1. trigonal AlBNP in P3m1: HSE06 calculated largest energy gap near the Fermi level 2.120 eV, calculated ε(lowest unoccupied) − ε(highest occupied) 2.120 eV
2. orthorhombic Ca₂SiS₄ in Ama2: B1WC calculated largest energy gap near the Fermi level 4.218 eV, calculated ε(lowest unoccupied) − ε(highest occupied) 4.218 eV
3. GaSe in P-6m2, Pt substituting for Se (site 2 of 2), 1 in 16: r²SCAN+rVV10 calculated largest energy gap near the Fermi level 1.013 eV, calculated ε(lowest unoccupied) − ε(highest occupied) 1.013 eV [measured: undoped GaSe (P-6m2): band gap 2.0 eV (300 K)]
4. Ga3AlNP3 in Pmm2, Ge substituting for Al, 1 in 4: r2SCAN calculated largest energy gap near the Fermi level 0.865 eV, calculated ε(lowest unoccupied) − ε(highest occupied) 0.000 eV
5. GdTaO4 in P2/c, Ti substituting for Gd, 1 in 4: HLE17 (remark: doubtful) calculated largest energy gap near the Fermi level 2.212 eV, calculated ε(lowest unoccupied) − ε(highest occupied) 0.557 eV
6. monoclinic SnPt₃Se₈ in C2/m: HSE06+D3(BJ) calculated largest energy gap near the Fermi level 0.386 eV, calculated ε(lowest unoccupied) − ε(highest occupied) 0.386 eV
7. rhombohedral TlInBr₃ in R3, substitutional Al impurity at the Tl site (AlTl) (site 1 of 2), substituted fraction x = 1/6: HSE06 calculated largest energy gap near the Fermi level 2.226 eV, calculated ε(lowest unoccupied) − ε(highest occupied) 2.226 eV
8. rhombohedral Sc₂S₃ in R3̄, substitutional Ti impurity at the Sc site (TiSc) (site 1 of 3), substituted fraction x = 1/12: HSE06 calculated largest energy gap near the Fermi level 1.852 eV, calculated ε(lowest unoccupied) − ε(highest occupied) 1.852 eV, total magnetic moment per cell 1 Bohr magnetons, max. atomic spin moment ms 0.785 Bohr magnetons [measured: undoped Sc2S3 (Fddd): band gap 2.8 eV]
9. tetragonal MgZn₂WN₄ in I4̄2m: HSE06 calculated largest energy gap near the Fermi level 3.632 eV, calculated ε(lowest unoccupied) − ε(highest occupied) 3.632 eV
10. LiSb3O4Cl2 in Amm2, Bi substituting for Sb (site 1 of 3), 1 in 9: r2SCAN calculated largest energy gap near the Fermi level 2.463 eV, calculated ε(lowest unoccupied) − ε(highest occupied) 2.463 eV
11. orthorhombic Cd₃Zn₂Se₄Te in Imm2: PBEsol (remark: doubtful: it relaxed to a cell whose proportions differ from the given one's by over 8%) calculated largest energy gap near the Fermi level 0.301 eV, calculated ε(lowest unoccupied) − ε(highest occupied) 0.301 eV
12. orthorhombic CoZnSnO₄ in Imma, neutral Zn vacancy defect (VZn), supercell size: 28 atoms: HSE06 calculated largest energy gap near the Fermi level 1.199 eV, calculated ε(lowest unoccupied) − ε(highest occupied) 0.000 eV, total magnetic moment per cell 12 Bohr magnetons, max. atomic spin moment ms 2.940 Bohr magnetons
13. Cu2CdSiSe4 in Pmn21: SG4 calculated largest energy gap near the Fermi level 0.429 eV, calculated ε(lowest unoccupied) − ε(highest occupied) 0.429 eV
14. monoclinic SrAl₄O₇ in C2/c, substitutional Au impurity at the Al site (AuAl) (site 1 of 2), substituted fraction x = 1/8: PBEsol+U (remark: doubtful) calculated largest energy gap near the Fermi level 1.585 eV [measured: SrAl4O7 (C2/c): optical gap 5.11 eV (powder, doped with 15% Dy3+, combustion synthesis, UV absorption)]
15. BaNiO3 in P63mc, Ag substituting for Ni, 1 in 6: r²SCAN0 (remark: doubtful: the run may have ended in a false, metastable or unconverged electronic or spin state) calculated largest energy gap near the Fermi level 1.535 eV, calculated ε(lowest unoccupied) − ε(highest occupied) 0.000 eV
16. Pb4SnS4Se in C2/m, neutral S vacancy (next to 6 Pb), 30-atom cell: HSE06 calculated largest energy gap near the Fermi level 0.684 eV, calculated ε(lowest unoccupied) − ε(highest occupied) 0.684 eV